Computed values

C2 Si1 Zr1 (P63mc) (-2% biaxial strain in the (0001) plane) was studied in revPBE, where its directionally averaged hole effective mass (harmonic mean) equals 0.591 m_0.

Co3 O6 Ti1 (R3) was studied in PBE, where its maximum site-projected spin moment equals 2.387 μB.

Within LDA, Ni1 Si1 (Pmmn) (+2.4% biaxial strain in the (010) plane) is found to have a lowest Γ-point phonon frequency excluding acoustic modes (imaginary reported as negative) of 179.5 cm-1.

Al2 Fe1 La3 O9 (P4/mmm) (+2% biaxial strain in the (110) plane, other dimensions held) was studied in PBEsol (remark: doubtful), where its maximum site-projected spin moment equals 2.109 μB.

Within PBE, Si2 V1 Zr1 (Pmmm) is found to have an average volume per atom of 16 Å^3/atom.

CdZn3O4 (Amm2) (+1% biaxial strain in the (001) plane, other dimensions held) was studied in PBE (remark: doubtful: the gap is so narrow that the bands may be inverted), where its effective mass of electrons equals 0.06 m_0.

Within PBEsol, Al1 Ce1 Cu3 Ga1 (P2/m) (+2.4% biaxial strain in the (010) plane) (remark: doubtful) is found to have a DOS within ~0.2 eV of EF of 1.011 states/eV per atom.

Within SevenNet-l3i5 (machine-learned potential), ScLaBiFeO6 (R3) (+0.75% uniaxial strain along [0001]) (remark: not the ground state) is found to have a strain energy of 0.230 meV per atom and a σ (uniaxial, tension positive) of 0.736 GPa.

Experiment gives Mn1 P1 Se3 (layered rhombohedral, R-3) at ambient pressure an ordered moment of 4.666 μB (powder, for Mn, 15 K, neutron magnetic PDF). Mn1 P1 Se3 (R-3) (at 4 GPa) was studied in rSCAN, where its maximum site-projected spin moment equals 4.166 μB.

Ag1 Lu1 Se2 (P212121) was studied in PBEsol, where its average volume per atom equals 23 Å^3/atom.

ordered Sr0.5Ba0.5ZrO3 (P4/mmm) (+1.5% uniaxial strain along [100], other dimensions held) was studied in r²SCAN, where its strain energy equals 2.954 meV per atom and its σ (uniaxial, tension positive) equals 4.587 GPa.

Bi1 Na1 Se1 Te1 (P3m1) was studied in PBE, where its average volume per atom equals 37 Å^3/atom.

B4 N1 P3 (R3m) was studied in GFN1-xTB (tight binding), where its C44 equals 132.7 GPa.

Within PBE, HfTaNiSi2 (I-4m2) is found to have a DOS within ~0.2 eV of EF of 0.855 states/eV per atom.

Within r²SCAN, TaNbMo4P6 (Cm) (-1.5% biaxial strain in the (100) plane) is found to have a unit cell dimension a of 11.38 Å, a b of 6.352 Å, a length of lattice vector c of 5.576 Å, a ρ of 7.968 g/cc, a mean NN distance of 2.448 Å and a shortest Mo–X distance (X in the first shell) of 2.427 Å.

Within PBE, ordered Ga0.5Al0.5N (Cm) (+2.4% biaxial strain in the (001) plane) is found to have an effective mass of electrons of 0.22 m_0.

ordered Mg0.5Zn0.5O (P3m1) (+3% biaxial strain in the (0001) plane) was studied in PBE, where its average volume per atom equals 13 Å^3/atom.

wurtzite Si0.5Ge0.5 was studied in optB88-vdW, where its vL (polycrystal) equals 6.205 km/s, its transverse sound velocity vt of the polycrystalline aggregate equals 3.839 km/s and its Debye temperature ΘD from the average sound velocity equals 448.7 K.

Within r²SCAN, Cu1 In1 O6 Sn2 (Amm2) is found to have an average volume per atom of 13 Å^3/atom.

Experiment gives unstrained BaTiO3 (R3m) a highest zone-centre phonon of 522 cm⁻¹ (single crystal, Raman scattering). Within PET-OMat-S+D3(BJ) (machine-learned potential), rhombohedral BaTiO3 (R3m) (-1.2% biaxial strain in the (0001) plane) (remark: without LO-TO splitting) is found to have a highest-frequency Γ mode without LO–TO splitting of 535 cm-1.

Within r²SCAN, Er1 Nb1 O4 (I-4m2) (remark: doubtful: it includes the strain energy of another functional's geometry) is found to have an E_form of -3.2 eV/atom.

Hf1 N4 Ta1 Ti2 (P3m1) was studied in LDA (VWN), where its DOS within ~0.4 eV of EF equals 0.385 states/eV per atom.

Within PBEsol, C1 Nb1 S1 Sc1 (R3m) is found to have a DOS within ~0.2 eV of EF of 0.307 states/eV per atom and an average Fermi velocity of 3.240 10⁵ m/s.

Within PBE, NaPb (P4/mmm) (remark: without LO-TO splitting) is found to have a highest-frequency Γ mode without LO–TO splitting of 144 cm-1.